DFT results

ScV2N2Br (space group P-6m2) was studied in SCAN, where its atomic volume equals 13.0 A^3/atom.

monoclinic HfO2 (space group P21/c) (-2.25% biaxial strain in the (001) plane) was studied in DFT-PBEsol, where its atomic volume equals 11.0 A^3/atom. Experimentally, unstrained HfO2 (P21/c) has a volume of 11.53 Å³/atom (diffraction).

barium magnesium iridium oxide (Ba2MgIrO6) (space group Fm-3m) (at 10 GPa) was studied in PET-OMat-S (machine-learned potential) (remark: not the ground state), where its atomic volume equals 12.7 A^3/atom.

TiSiC2 (space group P3m1) (biaxially strained by -0.8% in the (0001) plane) was studied in DFT-PBEsol, where its atomic volume equals 11.4 A^3/atom.

Within DFT (LDA), InGaO3 (space group Cm) (+3% uniaxial strain along [001]) is found to have an atomic volume of 11.8 A^3/atom. As measured, unstrained InGaO3 (P63/mmc) has a volume of 11.42 Å³/atom (diffraction).

Within vdW-DF-C09, Sr2NbPbO6 (space group P4/mmm) is found to have an atomic volume of 14.8 A^3/atom.

Pt (space group Fm-3m) (at 6 GPa) was studied in GFN1-xTB (tight binding), where its atomic volume equals 16.8 A^3/atom. In experiments on Pt (Fm-3m) at ambient pressure, the volume is 15.08 Å³/atom (diffraction).

Within BLYP, titanium platinum nickel silicide (Ti2PtNiSi2) (space group Pmn21) (biaxially strained by +1.5% in the (010) plane) is found to have an atomic volume of 15.1 A^3/atom.

ordered SnS0.8Se0.2 (space group Immm) (biaxially strained by +1% in the (001) plane) was studied in PET-MAD-S 1.6 (machine-learned potential), where its atomic volume equals 25.6 A^3/atom.

ordered GaP0.5Sb0.25As0.25 (space group Cm) (biaxially strained by +2.4% in the (001) plane) was studied in PET-OMAD-S (machine-learned potential), where its atomic volume equals 23.3 A^3/atom.

Within DFT-PBE, calcium magnesium iron hydride (CaMgFeH6) (space group F-43m) (biaxially strained by +1.5% in the (110) plane) is found to have an atomic volume of 8.7 A^3/atom.

Within DFT (LDA), silver copper oxide (AgCu3O2) (space group R-3m) is found to have an atomic volume of 13.1 A^3/atom.